Computed values

Ta₂Ba₂O₇ (#139) was studied in r2SCAN+rVV10, where its calculated density equals 7.34 g/cm3, its E_hull (compound itself excluded from the hull) equals 145 meV/atom and its crystal binding energy relative to isolated atoms equals 6.96 eV/atom. Within r²SCAN, Co₇Ge₂ (#164) is found to have an E_form of 0.00 eV/atom. Li4HgCdSn2S8 (P1) was studied in r2SCAN+rVV10, where its bulk modulus equals 27 GPa. Sr11CaSi4Se10 (P21/m) was studied in r²SCAN, where its E_form equals -1.89 eV/atom. Within r²SCAN, La4Ta11VO36 (P1) is found to have a calculated density of 8.40 g/cm3, an E_hull (compound itself excluded from the hull) of 19 meV/atom and a crystal binding energy relative to isolated atoms of 7.31 eV/atom. AlGaSiO₅ (#62) was studied in HSE, where its calculated E_gap equals 6.15 eV. GaAl4N5 (R3m) was studied in r2SCAN+rVV10, where its E_hull (compound itself excluded from the hull) equals 8 meV/atom and its crystal binding energy relative to isolated atoms equals 5.68 eV/atom. stillwellite-type BaBAsO₅ was studied in a calculation of effective masses (r2SCAN on HSE06's structure, without spin-orbit coupling), where its electron effective mass in the lightest direction equals 0.51 m_0, its largest principal value of the conduction-band effective mass tensor equals 0.64 m_0, its electron density-of-states effective mass equals 0.54 m_0, its CB to CB+1 separation ΔE at the CBM k-point equals 1.62 eV, its minimum energy separation to the next conduction band for states near the CBM equals 1.36 eV and its energy separation between the CBM and the opposite-spin conduction band edge equals 0.00 eV. Within r2SCAN+rVV10, SnSe₂ (#12) is found to have a V/N of 26.3 A^3/atom. Experiment gives SnSe2 (P-3m1) a volume of 25.64 Å³/atom (diffraction). Within r²SCAN, LaAcAl2O6 (Fm-3m) is found to have a calculated density of 7.65 g/cm3, an E_hull (compound itself excluded from the hull) of 7 meV/atom and a crystal binding energy relative to isolated atoms of 6.77 eV/atom. Within r2SCAN+rVV10, La5Ge2Te2 (Cmce) is found to have a V/N of 30.9 A^3/atom. LaSr₃H₉ (#221) was studied in DD-r2SCANH with spin-orbit coupling, where its calculated E_gap equals 1.30 eV. SrY2Sc2Si2S (P4/nmm) was studied in r²SCAN, where its modulus of elasticity in shear equals 47 GPa and its Young's modulus equals 115 GPa. Within r2SCAN+rVV10, NbCsO₃ (#227) is found to have a calculated density of 5.72 g/cm3, an E_hull (compound itself excluded from the hull) of 77 meV/atom and a crystal binding energy relative to isolated atoms of 5.92 eV/atom. Within a fit to the RPA's screening (on r2SCAN's bands), Ga₂MgGeN₄ (#111) is found to have a screening wavenumber of 1.40 Å⁻¹. A (001)-oriented surface of Co₆Mn₅Si (#71) was studied in r²SCAN, where its surface formation energy equals 2.33 J/m^2.